| formula | symmetry | case | method | volume [Å³ per atom] | experimental value |
|---|---|---|---|---|---|
| Sc-Nb-Rh compound ScNbRh4 | F-43m | - | optPBE-vdW | 16.2 | - |
| Ra2YMoO6 | Fm-3m | -0.75% biaxial strain in the (001) plane | r²SCAN | 15.1 | - |
| damiaoite (PtIn2) | - | - | LDA | 21.1 | volume = 21.37 Å³/atom (diffraction) |
| V-Al compound V2Al3 | C2/m | - | optB86b-vdW | 14.4 | - |
| Ge3Si6C | Cm | -1.5% uniaxial strain along [001] | BEEF-vdW | 19.1 | - |
| Zr-Pd-Zn compound ZrPd2Zn | I4/mmm | - | HISS | 16.0 | - |
| ScPbO2Cl | I4mm | - | r²SCAN | 18.0 | - |
| BaNb2O6 (barium niobium oxide) | C2/m | -2.4% uniaxial strain along [001] | GGA-PBEsol | 15.2 | unstrained BaNb2O6 (P21/c): volume = 13.86 Å³/atom (diffraction) |
| Zn2SeTe | P3m1 | - | HISS+SOC | 25.6 | - |
| SnSi7C8 | P-4m2 | - | GFN1-xTB (tight binding) | 11.5 | - |
| Pt-Ir-Zn compound Pt2IrZn | Cmmm | - | HSE | 14.4 | - |
| V-Pt compound V4Pt | R-3m | - | r²SCAN | 13.5 | - |